First-principles data

rock-salt indium(III) nitride, with the lattice vectors of HfN | RPBE (remark: without LO-TO splitting) | highest phonon wavenumber at q = 0 (without LO–TO splitting) 356 cm⁻¹ [lab value: InN (F-43m): highest zone-centre phonon = 457 cm⁻¹ (film, Raman scattering)]
GeSiN2O [Cm], -1.5% biaxial strain parallel to (100) | GGA-PBEsol (remark: without LO-TO splitting) | highest phonon wavenumber at q = 0 (without LO–TO splitting) 974 cm⁻¹
cadmium mercury zinc sulfide (CdHgZnS3) [P3m1] | SevenNet-0 (machine-learned potential) (remark: without LO-TO splitting) | highest phonon wavenumber at q = 0 (without LO–TO splitting) 298 cm⁻¹
nickel titanium lead oxide (Ni4TiPbO8) [F-43m] | MACE-MPA-0 (machine-learned potential) (remark: not the ground state; without LO-TO splitting) | highest phonon wavenumber at q = 0 (without LO–TO splitting) 671 cm⁻¹